GW (G0W0@PBE) gives rock salt AgCl (Fm-3m) (at 6 GPa) a computed energy band gap of 2.06 eV. Measurements on AgCl (Fm-3m) at ambient pressure find a band gap of 3.2 eV (indirect).

GW (G0W0@PBE) predicts that half-Heusler NbFeSb (at 12 GPa) has a computed energy band gap of 0.36 eV. In experiments on NbFeSb (F-43m) at ambient pressure, the band gap is 0.41 eV (room-temperature FTIR reflectance).

DFT (PBE) predicts that NaCl-type CaSe has a computed energy band gap of 2.01 eV. Measurements on CaSe (Fm-3m) find a band gap of 3.85 eV (NaCl structure, 2 K, indirect, X-Gamma).

LDA+SOC gives blue gold (AuIn2) (-2% equibiaxial strain in (001)) a computed energy band gap of 0.00 eV. As measured, unstrained AuIn2 (Fm-3m) has a band gap of 0 eV (a metal, no gap).

DFT (PBEsol) predicts that BAlP2 (P3m1) has a computed energy band gap of 0.29 eV.

DFT (PBEsol) gives Hf2Cd (I4/mmm) (on the lattice of Hf2Cu) a computed energy band gap of 0.00 eV.

HSE06@PBE gives cubic Ca2Ge a computed energy band gap of 1.08 eV.

PBE0 gives NaCl-type SrS a computed energy band gap of 4.08 eV. In experiments on it, the band gap is 4.1 eV.

GW (G0W0@PBE) predicts that CaBe2P2 (P-3m1) has a computed energy band gap of 1.56 eV.

DFT-LDA predicts that AlBN2 (P-4m2) (+1.5% equibiaxial strain in (001)) has a computed energy band gap of 2.85 eV.

revPBE predicts that C15 CaPt2 has a computed energy band gap of 0.00 eV.

DFT (PBEsol) predicts that NaCl-type SrSe (under +2.25% shear between [001] and [110]) has a computed energy band gap of 1.99 eV. In experiments on unstrained SrSe (NaCl type, Fm-3m), the band gap is 3.81 eV (single crystal, 2 K, indirect, X conduction band to Γ valence band).